First-principles data

Experiment gives FeNbO4 (P2/c) a volume of 10.82 Å³/atom (diffraction). When FeNbO4 (space group I41md) is calculated with HSE06 hybrid DFT, the volume is 11 Å³ per atom. When Ni3FeGe4 (space group Pm) is calculated with r2SCAN meta-GGA, the volume is 13 Å³ per atom. We ran r2SCAN meta-GGA on HfSc2Ba3O8 (space group P4/mmm) and found that its volume is 15 Å³ per atom. When Sr23SiO24 (space group Cm) is calculated with r2SCAN meta-GGA, the volume is 17 Å³ per atom.